Compound & Symmetry & System & Functional & Remark & Result & measured \\
\hline
Al$_4$BSb$_3$As$_2$ & Cm & - & GGA-PBEsol & - & hole effective mass (harmonic mean over directions) 0.186 mₑ; enthalpy of mixing ΔH$_{mix}$ from the Imm2 end members Al$_4$BSb$_5$ and Al$_4$BAs$_5$ 0.925 meV per atom & - \\
zinc oxide (ZnO) & - & substitutional gallium on the zinc site (GaZn), doped with 5.56% gallium & GGA-PBE & - & a 3.291 angstrom; c-axis lattice parameter 5.325 angstrom; average distance from the dopant site to its 4 nearest neighbors 1.907 angstrom; ΔV/V (per-atom volumes) 0.590 % & - \\
LaZnSbO & - & (100)-oriented film, approximately 8 Å thick, indexed in the unit cell of the ordered structure & GGA-PBEsol & - & EA 2.49 eV & - \\
Hf$_3$As$_2$S$_3$ & P-62m & (10-10) facet, 12.3 Å thick film & r²SCAN & doubtful & DOS within ~0.2 eV of E$_F$ 0.095 states/eV per atom & - \\
hafnium nitride (HfN) & P6$_3$/mmc & (10-10) facet, 5.4 Å thick film & GGA-PBE & doubtful & vacuum work function 3.27 eV & HfN (Fm-3m): work function 3.7 eV \\
tin carbide (SnC) & P6$_3$mc & substitutional nitrogen on the carbon site (NC) (site 2 of 3), 1 out of 18 & GGA-PBE & doubtful: the moment doesn't fit the electron count, so bands are partly filled on this k-mesh & total spin moment per cell 0.874 μ_B; maximum spin magnetic moment on a single atom 0.064 μ_B & - \\
Cu2Sb-type manganese aluminum germanide & P4/nmm & (100) facet, 7.7 Å thick film & GGA-PBEsol & - & magnetic moment per atom 0.76 μB/atom & - \\
zinc metasilicate (ZnSiO$_3$) & R32 & substitutional aluminum on the silicon site (AlSi), doped with 12.5% aluminum & GGA-PBEsol & - & calculated width of the largest electronic gap close to E$_F$ 3.253 eV; calculated energy of the lowest unoccupied state relative to the highest occupied state 0.000 eV & - \\
2H-gold & - & (0001) facet, 7.3 Å thick film & GGA-PBEsol & - & DOS within ~0.2 eV of E$_F$ 0.323 states/eV per atom & - \\
full-Heusler Co$_2$FeAl & - & (110) facet, 6.0 Å thick film & GGA-PBEsol & - & mean nearest-neighbor separation 2.393 angstrom; z$_{max}$ − z$_{min}$ of the slab's atomic positions 4.232 angstrom; minimum atomic pair distance r$_{min}$ 2.372 angstrom & - \\
antifluorite lithium selenide & - & (111) facet, 10.3 Å thick film & r²SCAN & - & EA 1.00 eV & - \\
Al$_3$BiAsSb & P3m1 & (11-20) facet, 4.3 Å thick film & HSE & - & calculated energy gap 2.15 eV & - \\
SiTeS & I212121 & - & mBJ & - & hole effective mass (harmonic mean over directions) 0.905 mₑ & - \\
In$_4$P$_3$As & R-3m & neutral oxygen interstitial (O$_\text{i}$), 32-atom supercell, referenced to the pure elements & r²SCAN+rVV10 & doubtful: it includes the strain energy of another functional's geometry & E$_{form}$ -2.12 eV & - \\
CsAg$_2$I$_3$ & Cmcm & neutral copper interstitial (Cu$_\text{i}$), 24 atoms per supercell & GGA-PBEsol & - & maximum atomic displacement in the host lattice 1.441 angstrom & - \\
3R-tantalum disulfide & - & 2D form, 1-layer & r²SCAN & - & DOS within ~0.2 eV of E$_F$ 0.725 states/eV per atom & - \\
TiNbSi2 & Immm & - & SevenNet-l3i5 (machine-learned potential) & - & lowest q = 0 optical phonon frequency ν$_{opt}$ (minus sign if imaginary) 115.7 1/cm & - \\
TaNbW$_2$Se$_8$ & Pmm2 & substitutional bismuth on the selenium site (BiSe) (site 3 of 4), 1 out of 16 & r²SCAN+D3(BJ) & - & energy of substitution 2.07 eV & - \\
rhombohedral antimony telluride & - & substitutional selenium on the tellurium site (SeTe) (3-fold site), 1 out of 21 & r²SCAN+D3(BJ) & - & calculated width of the largest electronic gap close to E$_F$ 0.376 eV; calculated energy of the lowest unoccupied state relative to the highest occupied state 0.376 eV & undoped Sb2Te3 (rhombohedral tetradymite-type, R-3m): band gap 0.26 eV (4.2 K, tunnelling spectroscopy) \\
lanthanum scandate (LaScO$_3$) & P3m1 & - & r²SCAN & - & highest phonon frequency at q = 0 for the cell used in the calculation 681.0 1/cm & - \\
ZrTi$_2$N$_3$ & I4/mmm & neutral vacancy on the nitrogen sublattice (VN) (next to 5 Ti and 1 Zr), 30-atom supercell, referenced to the pure elements & r²SCAN+SOC & doubtful: it includes the strain energy of another functional's geometry & E$_{form}$ 3.26 eV & - \\
CuAl & Pm-3m & - & GGA-PBE & - & DOS within ~0.4 eV of E$_F$ 0.322 states/eV per atom & - \\
Li$_3$AlGa$_2$O$_6$ & C2/m & - & HSE06@PBE & - & calculated energy gap 3.54 eV & - \\
Si$_4$Ge$_3$C & P-43m & - & GGA-PBE & - & calculated density 3.853 g cm⁻³; mean nearest-neighbor separation 2.164 angstrom; a 5.284 angstrom; average distance between C and its 4 nearest neighbours 2.031 angstrom; average distance between Ge and its 4 nearest neighbours 2.386 angstrom & - \\
TaNb$_2$C$_3$ & I4/mmm & - & MACE-MPA-0 (machine-learned potential) & - & V/N 11.4 A^3/atom & - \\
Ba2ZrTiO6 & Fm-3m & neutral O interstitial, 30-atom cell & GGA-PBE & - & maximum atomic displacement in the host lattice 0.809 angstrom & - \\
orthorhombic strontium stannate & Pnma & (001) facet, 8.7 Å thick film & GGA-PBE & - & mean nearest-neighbor separation 2.131 angstrom; z$_{max}$ − z$_{min}$ of the slab's atomic positions 7.800 angstrom; minimum atomic pair distance r$_{min}$ 1.960 angstrom & - \\
bcc iron & Im-3m & (111) facet, 4.1 Å thick film & GGA-PBEsol & - & DOS within ~0.2 eV of E$_F$ 0.968 states/eV per atom; spin polarization ratio near the Fermi energy -54.09 %; maximum spin magnetic moment on a single atom 3.086 μ_B & - \\
Ge$_2$Si & C2/m & (100) facet, 5.9-Å-thick slab passivated with hydrogen & GGA-PBEsol & - & EA 3.14 eV & - \\
D0c Pt$_3$Al & - & (101) facet, 6.7 Å thick film & GGA-PBEsol & - & mean nearest-neighbor separation 2.637 angstrom; z$_{max}$ − z$_{min}$ of the slab's atomic positions 4.589 angstrom; minimum atomic pair distance r$_{min}$ 2.602 angstrom & - \\
ZnCdAl$_4$O$_8$ & F-43m & neutral vacancy on the oxygen sublattice (VO) (next to 3 Al and 1 Cd), 28 atoms per supercell & HSE06@PBE & - & calculated width of the largest electronic gap close to E$_F$ 2.743 eV; calculated energy of the lowest unoccupied state relative to the highest occupied state 2.743 eV & - \\
SnWTe$_4$ & P-6m2 & substitutional bismuth on the tin site (BiSn), 1 out of 4 & rev-vdW-DF2 & - & energy of substitution 0.21 eV & - \\